r2SCAN meta-GGA run on orthorhombic YCu2As2 (space group Pnma) finished: computed band-gap energy = 0.00 eV
HSEsol run on Ba3LaAs3 (space group R3c) finished: E_f = -1.44 eV atom⁻¹
optB86b-vdW run on rhombohedral Pa2Re (space group R-3m) finished: total magnetic moment per atom = 0.00 Bohr magnetons per atom
r2SCAN meta-GGA run on trigonal EuTiTaO6 (space group P312) finished: volume per atom = 12.8 A^3/atom
r2SCAN+rVV10 run on cubic Rb2TlSb (space group Fm-3m) finished: E_f = -0.28 eV atom⁻¹
r2SCAN meta-GGA run on tetragonal Ta3Os (space group P4/mmm) finished: mass density = 18.02 g/cm³, E_compound − E_competing phases = 55 meV/atom, cohesive energy per atom = 8.32 eV atom⁻¹, D(E_F) = 0.34 per eV per atom
r2SCAN+rVV10 run on orthorhombic Si2H6Te (space group Fmm2) finished: computed lowest direct bandgap = 3.35 eV
HSE06 hybrid DFT run on NaLiSr2F6 (space group P21/c) finished: computed lowest direct bandgap = 9.38 eV
DFT (PBE) run on Te2SO7 (space group Pmn21) finished: mass density = 4.23 g/cm³, E_compound − E_competing phases = -49 meV/atom, cohesive energy per atom = 4.10 eV atom⁻¹ [experiment: density = 4.61 g/cm³ (calculated from X-ray cell)]
an optimally tuned hybrid (PBE-based, with a spin-orbit correction) run on monoclinic Sr2SiS4 (space group P21/m) finished: computed energy difference ΔE_g between the smallest direct and fundamental band gaps using the optimally tuned (OT) hybrid = 0.21 eV
r2SCAN meta-GGA run on cubic MnCr2Se4 (space group Fd-3m) finished: bipolar splitting energy = 0.00 eV
DFT (PBE) run on orthorhombic Te (space group Cmcm) finished: volume per atom = 38.5 A^3/atom [experiment: Te (P3221): volume = 33.77 Å³/atom (diffraction)]
DFT (PBE) run on orthorhombic CrSbO4 (space group Cmmm) finished: volume per atom = 11.1 A^3/atom
DFT (PBEsol) run on Ba2Ni2O5 (space group Fdd2) finished: volume per atom = 14.6 A^3/atom
r2SCAN+rVV10 run on orthorhombic CsCuHfTe2S (space group Cmcm) finished: total magnetic moment per atom = 0.00 Bohr magnetons per atom
r2SCAN meta-GGA run on tetragonal Cs2Pu2O7 (space group I4/mmm) finished: largest site-resolved magnetic moment = 2.08 μ_B, μ_0M_s = 0.00 T, Fermi-level spin polarization magnitude = 0.0 %